Calculated properties

Task: estimate the DFT (PBEsol) result for the (001) surface of NiAl2 [Immm] (12.0 Å film).
Answer: work function 4.16 eV

Task: estimate the DFT (PBE) result for a sheet of HfSSe [No. 156] (1 layer).
Answer: calculated band gap 0.78 eV

Q: What does DFT (PBE) give for neutral Zr_Hf in ordered Hf0.25Zr0.75N [No. 139] (32-atom cell)?
A: The density of states within about 0.4 eV of the Fermi level is 0.331 states/eV per atom.

Q: What does r2SCAN meta-GGA give for neutral Au_Cu (11-fold site) in Au3Cu3Sn2 [No. 38] (32-atom cell)?
A: The density of states within about 0.4 eV of the Fermi level is 0.273 states/eV per atom.

Task: estimate the r2SCAN meta-GGA result for TiSn3S8 [No. 166].
Answer: lattice constant a 7.371 Å and lattice constant c 17.49 Å

Task: estimate the HSE06 hybrid DFT result for the (110) surface of Na2Mg2SbAs [Pmma] (4.5 Å film).
Answer: calculated smallest direct gap 1.581 eV

Q: What does DFT (PBEsol) give for FeNiTi2O6 [No. 146]?
A: The largest spin moment on one atom is 3.650 μB.

Task: estimate the HSEsol result for a sheet of Sb2SeTe2 [No. 166] (3 layers).
Answer: calculated smallest direct gap 0.581 eV
When bulk Sb2SeTe2 (alloy, R-3m) is measured, the band gap is 0.42 eV (98 K, FTIR).

Task: estimate the DFT (PBEsol) result for MnP-type platinum silicide.
Answer: energy of formation -0.74 eV/atom
Experiment gives it a formation enthalpy of -120 kJ/mol, or -0.62 eV/atom (298.15 K).

Q: What does r2SCAN meta-GGA give for Ga4AlP2N3 [No. 8]?
A: The mean electron mass is 0.14 m_e.

Q: What does PET-OMat-S (machine-learned potential) give for La substituting for Cd in CdPt3 [Pm-3m] (1 in 8)?
A: The substitution energy is -2.21 eV.

Task: estimate the HSE06+D3(BJ) result for the (100) surface of In2GaAsSb2 [Imm2] (8.9 Å film).
Answer: calculated smallest direct gap 1.361 eV

Task: estimate the r²SCAN+rVV10 result for the (110) surface of PtNi3Al4 [P4/mmm] (8.2 Å film).
Answer: density of states within about 0.2 eV of the Fermi level 0.414 states/eV per atom

Task: estimate the DFT (PBE) result for Ga_Si (6-fold site) in ordered Sn0.25Si0.75O2 [No. 71] (1 in 12).
Answer: substitution energy 3.60 eV

Q: What does r2SCAN meta-GGA give for the (100) surface of LaCo2B2 [I4/mmm] (7.1 Å film)?
A: The density of states within about 0.2 eV of the Fermi level is 0.669 states/eV per atom.

Task: estimate the r2SCAN meta-GGA result for a sheet of molybdenum sulfide selenide (remark: doubtful).
Answer: electron affinity 4.27 eV

Task: estimate the DFT (PBE) result for a sheet of BiSbI5Br (remark: doubtful).
Answer: ionization energy 6.35 eV

Task: estimate the DFT-LDA result for ordered In0.5Ga0.5S [No. 160].
Answer: bulk modulus 36 GPa

Task: estimate the DFT (PBEsol) result for Nb2CN [No. 44].
Answer: energy of formation -0.83 eV/atom

Task: estimate the r2SCAN meta-GGA result for the (010) facet of orthorhombic copper germanium selenide [No. 44] (11.9 Å film) (remark: doubtful: it includes the strain energy of another functional's geometry).
Answer: surface energy 0.31 J/m2

Q: What does MACE-MPA-0 (machine-learned potential) give for CsRbK2Nb4O12 [No. 139]?
A: The energy of formation is -2.50 eV/atom.

Q: What does DFT (PBE) give for W substituting for Mo in TaMoS4 [P-6m2] (under +1% of biaxial strain in the (0001) plane, 1 in 4) (remark: doubtful: it includes the strain energy of another functional's geometry)?
A: The substitution energy is 0.11 eV.

Task: estimate the revTPSS result for Nb3CN2 [No. 187].
Answer: density of states within about 0.4 eV of the Fermi level 0.386 states/eV per atom

Task: estimate the DFT (PBEsol) result for Mg2AgAu [No. 123].
Answer: bulk modulus 84 GPa